DFT results

Calculations on Ba2Pt3AuSn4 in P-4m2 with HSE06 hybrid DFT yield a volume per atom of 24.6 A^3/atom.
Calculations on CuAu-ordered Ga2PAs in P-4m2 (+2% biaxial strain in the (001) plane, other dimensions held) with DFT-LDA yield a calculated minimum vertical band gap of 0.798 eV. In experiments on GaP0.5As0.5 (alloy, F-43m), the smallest direct gap is 2.04 eV (polycrystal, 1e+17 carriers per cm³, 300 K, electroreflectance).
With PET-MAD-S 1.6 (machine-learned potential), we obtain for Y2Ga2Sn2N in I4/mmm (remark: without LO-TO splitting) a highest-frequency Γ mode without LO–TO splitting of 555 1/cm.
Calculations on CrB-type ScSi in Cmcm (+2% biaxial strain in the (100) plane) with HSE12s yield an average DOS within approximately ±0.2 eV of the Fermi level of 0.416 states/eV per atom and a mean magnitude of the group velocity on the Fermi surface of 5.734 10⁵ m/s.
With HSE06+D3, we obtain for C4H20B4Cl2N2O6 in P-1 (pressurized to 0.5 GPa) (remark: doubtful: a label or description may not fit the structure that was computed) a unit-cell parameter c of 9.001 Å.
Calculations on Nb2TiN3 in Immm ((100) in-plane biaxial strain of -1.5%) with r2SCAN+D3(BJ) yield a calculated band-gap energy of 0.00 eV.
Calculations on Ga2AlPS3 in Cm with r2SCAN meta-GGA yield a crystal density of 3.243 g/cc, an average distance from each atom to its closest neighbor of 2.262 Å, an a-axis length of 12.54 Å, a unit cell dimension b of 3.720 Å, a unit-cell parameter c of 6.529 Å and a lattice parameter β (conventional cell) of 99.19 °.
Calculations on InAlS2 in C2/c with r2SCAN meta-GGA yield a lowest zone-center optical phonon frequency (negative if imaginary) of 33.44 1/cm.
Calculations on TaPtSi in P-62m with SevenNet-l3i5 (machine-learned potential) yield a second-order elastic constant C44 of 67.54 GPa, an isotropic Poisson ratio (VRH) of 0.394, a polycrystalline P-wave velocity of 4.536 km s⁻¹, an isotropic aggregate VS of 1.900 km s⁻¹ and a Debye temperature ΘD from the average sound velocity of 257.1 K. Experimentally, TaPtSi (Pnma) has a Debye temperature of 318 K (polycrystal, calorimetric, low-temperature specific heat).
Calculations on NiPd2Fe in P4/mmm ((001) in-plane biaxial strain of +1%) with r2SCAN meta-GGA yield a net spin moment of 1.21 μB per atom.
With vdW-DF-C09, we obtain for dizirconium silicide (Zr2Si) in I4/mcm (uniaxial [110] strain of -2.4%) an average DOS within approximately ±0.2 eV of the Fermi level of 0.575 states/eV per atom.
Calculations on Gd2NiZn3 in Pmm2 (uniaxial [010] strain of -0.75%) with PBEsol+DMFT (remark: 4f levels left out) yield a calculated band-gap energy of 0.00 eV.
Calculations on YInCl6 in C2/c with r2SCAN+D3(BJ) yield an absorption edge at α = 10 μm⁻¹ of 4.771 eV, a reflectivity at 589 nm of 9.029 %, a n(589 nm) of 1.859, an Im(ñ) at 589 nm of 0.000, a n(193 nm) of 2.183 and an Im(ñ) at 193 nm of 0.721.
Calculations on carbonyl sulfide (COS) in R3m (pressurized to 3 GPa) with optB88-vdW yield a lowest zone-center optical phonon frequency (negative if imaginary) of 164.1 1/cm.
With DFT (PBEsol), we obtain for NiPtF6 in R-3 an a-axis length of 4.913 Å, a unit-cell parameter c of 13.56 Å, a crystal density of 6.461 g/cc and an average distance from each atom to its closest neighbor of 1.954 Å. When it is measured, a = 5.005 Å (X-ray diffraction) and the density is 6.35 g/cm³ (LiSbF6 type, powder).
With PET-MAD-S 1.6 (machine-learned potential), we obtain for AgLaPt2Al2 in P-3m1 (remark: without LO-TO splitting) a highest-frequency Γ mode without LO–TO splitting of 288 1/cm.
With MS0, we obtain for CaAu2Sn7 in I4/mmm an average DOS within approximately ±0.2 eV of the Fermi level of 0.431 states/eV per atom.
Calculations on SeOH2 in Pca21 (pressurized to 6 GPa) with PBEsol+D3 yield a calculated band-gap energy of 1.85 eV.
With MS-PBEl, we obtain for Nb2MoO8 in Cmm2 (pressurized to 2.5 GPa) a CBM effective mass of 1.48 m0.
With DFT (PBEsol), we obtain for tantalum phosphide (TaP) in Fm-3m a second-order elastic constant C44 of 37.66 GPa, an isotropic Poisson ratio (VRH) of 0.321, a polycrystalline P-wave velocity of 5.247 km s⁻¹, an isotropic aggregate VS of 2.696 km s⁻¹ and a Debye temperature ΘD from the average sound velocity of 358.6 K.
With MACE-MPA-0 (machine-learned potential), we obtain for inverse spinel Mg2TiO4 in Imma (+3% biaxial strain in the (010) plane) a strain-induced change in total energy of 18.11 meV per atom and a mean in-plane stress σ∥ (positive = tensile) of 8.412 GPa.
With PET-MAD-S 1.6 (machine-learned potential), we obtain for Au8Ba2Bi3Sb in Pm (remark: doubtful: it relaxed to a cell whose proportions differ from the given one's by over 8%) an isotropic shear modulus μ (Hill approximation) of 12.93 GPa, an E_VRH of 35.72 GPa, an isotropic Poisson ratio (VRH) of 0.382, a polycrystalline P-wave velocity of 2.386 km s⁻¹, an isotropic aggregate VS of 1.044 km s⁻¹ and a Debye temperature ΘD from the average sound velocity of 118.5 K.
With HISS, we obtain for Pt7Co in Fm-3m (remark: doubtful) a lowest zone-center optical phonon frequency (negative if imaginary) of 85.99 1/cm.
Calculations on In2Al2NAs3 in Pmm2 (uniaxial [001] strain of +2%) with MACE-MPA-0 (machine-learned potential) yield a volume per atom of 22.4 A^3/atom.
With HSE06 hybrid DFT, we obtain for Pb2ZrO4 in I4/mmm a crystal density of 8.631 g/cc, an average distance from each atom to its closest neighbor of 2.159 Å, an a-axis length of 4.141 Å, a unit-cell parameter c of 12.78 Å and a ⟨d⟩ from the Pb site to its 9 NNs of 2.824 Å.
With HSE12s, we obtain for Fe6InSb in P4/mmm a net spin moment of 2.25 μB per atom.
Calculations on Pb2In2S3Po2 in P-3m1 (+0.8% biaxial strain in the (0001) plane) with r2SCAN+rVV10 yield a strain-induced change in total energy of 0.746 meV per atom and a mean in-plane stress σ∥ (positive = tensile) of 0.600 GPa.
With BLYP, we obtain for hexagonal titanium diboride a volume per atom of 8.8 A^3/atom. Experimentally, TiB2 (P6/mmm) has a volume of 8.59 Å³/atom (diffraction).
Calculations on MgLa2MoO6 in R-3 with SCAN yield a net spin moment of 0.20 μB per atom.
Calculations on TaNb2Mo8 in C2/m with vdW-DF3-opt2 yield an average DOS within approximately ±0.4 eV of the Fermi level of 0.541 states/eV per atom.
Calculations on M-gadolinium niobate with r2SCAN meta-GGA yield a volume per atom of 12.7 A^3/atom.
Calculations on HfZr2TiO8 in C222 with evGW@r2SCAN yield a calculated band-gap energy of 5.90 eV.